Simulation summary

PBEsol run on tetragonal In4P3As (space group P-4m2, No. 115) (remark: without LO-TO splitting) finished: highest zone-center phonon frequency = 321 cm-1
PBEsol run on marcasite-type FeSe2 (space group Pnnm) finished: lowest optical phonon at the zone centre (negative if imaginary) = 149.5 cm⁻¹, mean lattice thermal conductivity at 300 K = 30.34 W/(m K), mean lattice thermal conductivity at 300 K with a single isotope of each element = 36.13 W/(m K); vs lab value: thermal conductivity = 7.96 W/(m K) (polycrystal, 99.7% dense, 300 K, less the electrons' part, laser flash)
WC run on rock-salt SrTe (space group Fm-3m, No. 225) finished: calculated smallest direct gap = 2.324 eV; vs lab value: smallest direct gap = 3.6 eV (optical spectroscopy)
r²SCAN run on fluorite-type LuH2 (space group Fm-3m) finished: density of states within about 0.2 eV of the Fermi level = 0.181 states/eV per atom, mean Fermi velocity = 7.697 10⁵ m/s, Drude plasma energy (mean over directions) = 5.266 eV, resistivity times mean free path, ρλ (mean over directions) = 13.94 10⁻¹⁶ Ω m²